DFT results

Task: estimate the r²SCAN result for Ta5Mo2 in R-3m.
Answer: near-Fermi-level density of states (DOS, window half-width ≈ 0.4 eV) 0.898 states/eV per atom

Q: What does HSEsol give for substitutional silicon on the antimony site in Mo5Sb4 in I4/m, #87 (substituted fraction x = 1/12)?
A: The near-Fermi-level density of states (DOS, window half-width ≈ 0.4 eV) is 0.410 states/eV per atom.

Q: What does LDA give for substitutional palladium on the gold site in Ca2AuAg in Fm-3m, #225 (substituted fraction x = 1/8)?
A: The near-Fermi-level density of states (DOS, window half-width ≈ 0.4 eV) is 0.616 states/eV per atom.

Q: What does LAK give for Cr8Ru in I4/mmm, #139?
A: The near-Fermi-level density of states (DOS, window half-width ≈ 0.4 eV) is 0.803 states/eV per atom.

Task: estimate the HSE result for Ga substituting for Zn in CaZnIn in P31m (1 in 9).
Answer: near-Fermi-level density of states (DOS, window half-width ≈ 0.4 eV) 0.432 states/eV per atom

Task: estimate the rev-vdW-DF2 result for Sc2SbBi in Pbcm.
Answer: near-Fermi-level density of states (DOS, window half-width ≈ 0.4 eV) 0.299 states/eV per atom

Task: estimate the HSE result for a neutral Al vacancy in Zr3AlO in Cmcm (30-atom cell).
Answer: near-Fermi-level density of states (DOS, window half-width ≈ 0.4 eV) 0.469 states/eV per atom

Task: estimate the HSE result for HfZr3TiN5 in I4mm, #107.
Answer: near-Fermi-level density of states (DOS, window half-width ≈ 0.4 eV) 0.301 states/eV per atom

Task: estimate the r²SCAN result for a neutral phosphorus vacancy (site 1 of 7) in Ta3W2Mo2P7 in P3m1, #156 (calculated in a cell of 42 atoms).
Answer: near-Fermi-level density of states (DOS, window half-width ≈ 0.4 eV) 0.411 states/eV per atom

In the lab, Mn3Ge (Pm-3m) shows an ordered moment of 0.87 μB (powder, for Mn, saturation magnetisation per Mn).
Q: What does r²SCAN give for L12 Mn3Ge in Pm-3m, #221?
A: The near-Fermi-level density of states (DOS, window half-width ≈ 0.4 eV) is 0.751 states/eV per atom, the spin polarization P close to the Fermi level is -31.89 % and the highest spin moment of any atom is 3.225 μ_B.

Task: estimate the MGGAC result for a neutral Sr vacancy in SrAl12 in I4/mmm (52-atom cell).
Answer: near-Fermi-level density of states (DOS, window half-width ≈ 0.4 eV) 0.367 states/eV per atom

Q: What does HSE give for substitutional zirconium on the hafnium site in HfPtNiZn in I-4m2, #119 (substituted fraction x = 1/8)?
A: The near-Fermi-level density of states (DOS, window half-width ≈ 0.4 eV) is 0.300 states/eV per atom.

Q: What does GGA-PBEsol give for Pt6Al7InSi in P1, #1?
A: The near-Fermi-level density of states (DOS, window half-width ≈ 0.4 eV) is 0.192 states/eV per atom, the modulus of rigidity (Hill average) is 73.76 GPa, the Young's modulus (Voigt–Reuss–Hill average) is 192.4 GPa, the largest normal-mode wavenumber at the simulation cell's Brillouin-zone center is 382.2 cm-1, the enthalpy of mixing ΔH_mix from the R-3 end members Pt6In8Si and Pt6Al8Si is 16.36 meV/atom and the Hill-averaged Poisson ratio is 0.304.

Q: What does HSE give for neutral interstitial zinc in Sr4Zn in I4/mmm, #139 (calculated in a cell of 25 atoms)?
A: The near-Fermi-level density of states (DOS, window half-width ≈ 0.4 eV) is 0.880 states/eV per atom.

Q: What does OFR2 give for substitutional magnesium on the aluminum site in γ-titanium aluminide (Mg doping level: 12.5%)?
A: The near-Fermi-level density of states (DOS, window half-width ≈ 0.4 eV) is 0.908 states/eV per atom.

Task: estimate the r²SCAN result for Sn3Ge7Si2 in P3m1, #156 (remark: doubtful).
Answer: near-Fermi-level density of states (DOS, window half-width ≈ 0.4 eV) 0.155 states/eV per atom

Task: estimate the r²SCAN+SOC result for substitutional indium on the silicon site (4-fold site) in CoPdGe2Si2 in R3m, #160 (substituted fraction x = 1/8).
Answer: near-Fermi-level density of states (DOS, window half-width ≈ 0.4 eV) 0.299 states/eV per atom

Q: What does GFN1-xTB (tight binding) give for H substituting for O in corundum-type Ti2O3 in R-3c (4.17% H)?
A: The near-Fermi-level density of states (DOS, window half-width ≈ 0.4 eV) is 1.624 states/eV per atom.

Q: What does GGA-PBEsol give for Pd3Cu3Sn2 in Pmmm, #47?
A: The near-Fermi-level density of states (DOS, window half-width ≈ 0.4 eV) is 0.415 states/eV per atom.

Q: What does HSE give for a neutral tantalum vacancy (next to 1 Al, 6 Ta and 7 W) in Ta6W5Al in C2/m, #12 (calculated in a cell of 24 atoms)?
A: The near-Fermi-level density of states (DOS, window half-width ≈ 0.4 eV) is 0.625 states/eV per atom.

Task: estimate the rev-vdW-DF2 result for substitutional vanadium on the chromium site in Cr2AlB2 MAB phase (V doping level: 25%).
Answer: near-Fermi-level density of states (DOS, window half-width ≈ 0.4 eV) 0.704 states/eV per atom

Task: estimate the r²SCAN result for a neutral Zn vacancy in CaAgZn4 in F-43m (24-atom cell) (remark: doubtful).
Answer: near-Fermi-level density of states (DOS, window half-width ≈ 0.4 eV) 0.333 states/eV per atom

Task: estimate the HSEsol result for a neutral rhodium vacancy (site 1 of 4) in Y3Rh8Ga in Cm, #8 (calculated in a cell of 36 atoms).
Answer: near-Fermi-level density of states (DOS, window half-width ≈ 0.4 eV) 0.623 states/eV per atom

Task: estimate the r²SCAN result for a neutral magnesium vacancy in MgPdGa in I4mm, #107 (calculated in a cell of 27 atoms).
Answer: near-Fermi-level density of states (DOS, window half-width ≈ 0.4 eV) 0.306 states/eV per atom

Q: What does r²SCAN give for Hf substituting for Sr (next to 3 Mg and 9 Sr) in Sr5Mg in R32 (1 in 20)?
A: The near-Fermi-level density of states (DOS, window half-width ≈ 0.4 eV) is 1.258 states/eV per atom.

Q: What does N12 give for ZrIr2Zn in Fm-3m, #225?
A: The near-Fermi-level density of states (DOS, window half-width ≈ 0.4 eV) is 0.225 states/eV per atom.

Task: estimate the r²SCAN result for Zr3Te in P4/mmm.
Answer: near-Fermi-level density of states (DOS, window half-width ≈ 0.4 eV) 0.833 states/eV per atom

Q: What does r²SCAN+SOC give for a sheet of Pt3TaTeSe7?
A: The near-Fermi-level density of states (DOS, window half-width ≈ 0.4 eV) is 0.411 states/eV per atom.

Task: estimate the HSE result for substitutional aluminum on the germanium site (site 5 of 7) in Ge7C5 in Cm, #8 (substituted fraction x = 1/21).
Answer: near-Fermi-level density of states (DOS, window half-width ≈ 0.4 eV) 0.079 states/eV per atom

Task: estimate the r²SCAN result for neutral antisite antimony on the scandium sublattice (14-fold site) in Sc5Sn2Sb in I4/mcm, #140 (calculated in a cell of 32 atoms) (remark: doubtful: the average over energy may be far from the value at the Fermi level itself, and can even change the other way).
Answer: near-Fermi-level density of states (DOS, window half-width ≈ 0.4 eV) 0.926 states/eV per atom

Task: estimate the LDA result for substitutional cadmium on the indium site in Yb2Pd2In in P4/mbm, #127 (substituted fraction x = 1/6) (remark: doubtful: the average over energy may be far from the value at the Fermi level itself, and can even change the other way).
Answer: near-Fermi-level density of states (DOS, window half-width ≈ 0.4 eV) 4.895 states/eV per atom

Q: What does LDA give for Ti5Se4 in I4/m, #87?
A: The near-Fermi-level density of states (DOS, window half-width ≈ 0.4 eV) is 0.801 states/eV per atom.